1. orthorhombic Pb4Sn3S7 (Imm2), uniaxial strain ∥ [100]: -3%: r²SCAN elastic strain energy 4.564 meV atom⁻¹, uniaxial normal stress (compression negative) -1.872 GPa
2. monoclinic RbUO3Cl (P21/m), uniaxial strain ∥ [100]: +3%: r²SCAN (remark: without LO-TO splitting) highest optical phonon frequency at Γ 835 1/cm
3. cubic Ru6CoAu (Pm-3): PBEsol (remark: doubtful: two programs disagree under PBEsol) extinction coefficient k at 589 nm 4.717
4. WC-type MoP, (11-20) plane strained biaxially by -1%: PET-MAD-S 1.6 (machine-learned potential) elastic strain energy 3.979 meV atom⁻¹, half-trace of the in-plane stress tensor (compression negative) -4.568 GPa
5. orthorhombic In3AuAl2Sb6 (Pmm2): PBEsol volume 31.7 A^3/atom
6. C6H6BrN (P21/m), at 6 GPa: LDA computed electronic band gap 3.27 eV
7. triclinic C18H12CuS12 (P-1): r2SCAN+D3(BJ) lattice parameter along the a axis 6.362 Å, cell parameter along the b axis 7.266 Å, c 12.03 Å, ρ_calc 2.098 g/cm3, mean nearest-neighbour distance 1.372 Å, smallest first-neighbour distance of sulfur 1.708 Å
8. rhombohedral ordered In0.6Ga0.4P0.4As0.6 (R3m): r²SCAN (remark: doubtful: the gap is so narrow that the bands may be inverted) hole effective mass (harmonic mean over directions) 0.082 m_e
9. trigonal Pt3TeS3Se2 (P3m1): r2SCAN+D3(BJ) lattice parameter along the a axis 3.699 Å, c 15.23 Å, ρ_calc 8.897 g/cm3, mean nearest-neighbour distance 2.472 Å, smallest first-neighbour distance of platinum 2.434 Å, maximum distance from Pt to its first-shell neighbors 2.602 Å
10. orthorhombic Ag2HgSiS2Se2 (Fmm2): HSE06 computed direct band gap 1.326 eV, hole effective mass (harmonic mean over directions) 0.675 m_e
11. C6H16O14 (P-1), -1% biaxial strain in the (001) plane: r2SCAN+D3(BJ) volume 7.1 A^3/atom [experimental value: unstrained C6H16O14 (P-1): volume 7.50 Å³/atom (295 K, diffraction)]
12. cubic WCl3 (Pm-3m): SevenNet-0 (machine-learned potential) volume 29.7 A^3/atom